Calculated properties

MgZn3STe3 (Pm) was studied in hybrid DFT (HSE06), where its formation energy per atom equals -0.76 eV/atom. Within DFT (r2SCAN), KSrRhH6 (potassium strontium rhodium hydride) (F-43m) (+2% (110) biaxial strain) is found to have a volume per atom of 13.2 Å3/atom. Within DFT (PBEsol), ordered CaMg1.5Zn0.5 (R-3m) is found to have a bulk modulus B of 34 GPa. Within DFT-LDA, CsRb2WO3F3 (R3) is found to have a volume per atom of 18.3 Å3/atom. the Ta-Ni-Al compound Ta2NiAl3 (R-3m) was studied in EAM (force field) (remark: doubtful: it relaxed to a cell whose proportions differ from the given one's by over 8%), where its bulk modulus B equals 123 GPa. Within DFT (PBEsol), Pt2Au (P-3m1) is found to have an electron-phonon resistivity at 300 K of 8.8 μΩ·cm. Within hybrid DFT (HSE06), ordered Mg0.75Zn0.25S (P-43m) is found to have a computed band gap E_g of 4.11 eV. elpasolite cesium lithium yttrium chloride was studied in hybrid DFT (HSE06), where its unit cell dimension a equals 10.55 Å, its mass density equals 3.251 g cm⁻³ and its mean nearest-neighbour distance equals 2.853 Å. Experimentally, it has a = 10.486 Å (diffraction) and a density of 3.31 g/cm³.